r²SCAN gives CoRhNi10 (I4/mmm) (+1.5% shear strain between [001] and [110]) a net spin moment of 0.87 μ_B/atom.

r2SCAN+rVV10 gives triclinic C₁₀H₁₄O₄Pd (P-1) a mass density of 1.978 g/cc, a mean distance to the closest neighbouring atom of 1.172 angstrom, a cell parameter a of 5.203 angstrom, a lattice parameter b of 6.977 angstrom, a c of 7.875 angstrom and an avg. NN distance at the Pd site (4 neighbors) of 1.992 angstrom.

HSE06 predicts that zinc blende InN has a volume per atom of 15.5 Å3/atom. Experimentally, InN (P63mc) has a volume of 15.39 Å³/atom (diffraction).

HSE06 predicts that orthorhombic SrCaMg₂Ag₄ (Pmm2) (ε_biax = +1.2% in the (010) plane) has a DOS near EF (about ±0.2 eV) of 0.399 states/eV per atom.

HSE06 gives orthorhombic CrRu₃ (Pmmn) a calculated bandgap of 0.00 eV.

vdW-DF-cx gives trigonal Pb₃H₄Br₂ (P-3m1) an orientationally averaged effective hole mass (harmonic average) of 0.566 m₀.

r²SCAN predicts that tetragonal ZrAgGe (P4/nmm) has a reflectance R at λ = 589 nm of 47.23 %, a n(589 nm) of 3.399, an extinction coefficient at 589 nm of 2.532, a n(193 nm) of 1.695 and an extinction coefficient at 193 nm of 2.386.

r²SCAN predicts that monoclinic Zr₄Ti₄CuAg₃ (Cm) (ε_biax = +1.5% in the (010) plane) has a volume per atom of 19.0 Å3/atom.

r²SCAN gives Ge2Si3 (Imma) (+2% biaxial strain in the (010) plane, other dimensions held) a calculated direct band gap of 0.610 eV.

r2SCAN+D3(BJ) gives triclinic C₆Al₂Cl₁₀N₂Te₄ (P-1) (remark: doubtful) an electron band mass of 1.48 m₀.

GGA-PBEsol predicts that Pd6HfGe4 (P-6m2) has a heat of formation of -0.58 eV atom⁻¹.

OFR2 predicts that CoRuNiSi6 (P3m1) has a calculated bandgap of 0.00 eV.

r2SCAN+D4 predicts that C2H8AtN (C2/m) has a softest optical mode frequency at q = 0 (negative if unstable) of 29.79 cm^-1, a relative permittivity εr (electronic contribution, averaged over directions) of 2.960 and a polarization-averaged long-wavelength refractive index of 1.720.

r2SCAN+SOC predicts that cubic CuIr₇ (Fm-3m) (ε_biax = -3% in the (001) plane) (remark: doubtful: the average over energy may be far from the value at the Fermi level itself, and can even change the other way) has a DOS near EF (about ±0.2 eV) of 1.058 states/eV per atom.

r²SCAN gives tetragonal Sc₂GaAlN₄ (I-4) (+1.5% axial strain in the [110] direction) a volume per atom of 12.6 Å3/atom.

PET-OMAD-S (machine-learned potential) predicts that cubic MoCr₄Al (F-43m) (+1.5% axial strain in the [110] direction) has a volume per atom of 12.6 Å3/atom.

r²SCAN predicts that rhombohedral Zn₂SnSiO₆ (R3) has a heat of formation of -1.99 eV atom⁻¹.

SOGGA11 predicts that CoPtSe4 (C2/m) (remark: doubtful: it includes the strain energy of another functional's geometry) has a heat of formation of -0.22 eV atom⁻¹.

r²SCAN predicts that rhombohedral ordered AlAs₀.₇₅Sb₀.₂₅ (R3m) (-1% axial strain in the [0001] direction) has an electron band mass of 0.32 m₀.

GGA-PBEsol predicts that 8H-ZnS (ε_biax = +2.4% in the (11-20) plane) has an orientationally averaged effective hole mass (harmonic average) of 0.400 m₀, a strain energy per atom of 9.058 meV atom⁻¹ and an average in-plane normal stress (+ tensile, − compressive) of 3.276 GPa. As measured, unstrained ZnS (phase not stated) has a hole mass of 0.57 m_e (average weighted mass).

GGA-PBEsol predicts that cubic TiIrCuIn (F-43m) has a DOS near EF (about ±0.2 eV) of 0.855 states/eV per atom and a Fermi velocity averaged over the Fermi surface of 2.849 10⁵ m/s.

rMS-RPBEl gives rhombohedral ZnCuHf₂O₆ (R3) (remark: doubtful: it includes the strain energy of another functional's geometry) a heat of formation of -2.20 eV atom⁻¹.

MACE-MPA-0 (machine-learned potential) predicts that orthorhombic CuAgSb₂O₄ (Pmn2₁) (remark: doubtful: it relaxed to a cell whose proportions differ from the given one's by over 8%) has a softest optical mode frequency at q = 0 (negative if unstable) of 18.53 cm^-1.

SevenNet-l3i5 (machine-learned potential) gives orthorhombic GaIn₅As₃Sb₃ (Pmm2) a softest optical mode frequency at q = 0 (negative if unstable) of 32.06 cm^-1.

GGA-PBEsol predicts that trigonal Li₂ThN₂ (P-3m1) has a volume per atom of 12.7 Å3/atom. In the lab, Li2ThN2 (P-3) shows a volume of 13.11 Å³/atom (diffraction).

r²SCAN predicts that Ga2B2P3Sb (R3m) has an electron band mass of 0.23 m₀.

GGA-PBEsol gives tetragonal Sr₂Au₃ZnGa₄ (P-4m2) a volume per atom of 20.6 Å3/atom.

LAK predicts that orthorhombic NaHg (Pmma) (optimized at 4 GPa from a Cmcm starting geometry) has a DOS near EF (about ±0.4 eV) of 0.364 states/eV per atom.

HSE06+D3 gives CSe2 (P42/mnm) a calculated bandgap of 3.25 eV.

r²SCAN predicts that tetragonal TiCr₂Ga₅ (I4/mmm) (remark: not the ground state) has a DOS near EF (about ±0.2 eV) of 0.381 states/eV per atom, a degree of spin polarisation around EF of 16.36 % and a largest atomic spin magnetic moment of 3.451 μB.

GGA-PBEsol predicts that Ti2Cu4Ni2B (I4/mmm) has a mass density of 7.521 g/cc, a mean distance to the closest neighbouring atom of 2.110 angstrom, a cell parameter a of 5.215 angstrom, a c of 7.764 angstrom and a mean radius of the first coordination shell around the copper site of 1.985 angstrom.

CHGNet 0.3.0 (machine-learned potential) gives orthorhombic LaAuO₂ (Pnnm) (ε_biax = +0.5% in the (010) plane) a volume per atom of 18.2 Å3/atom.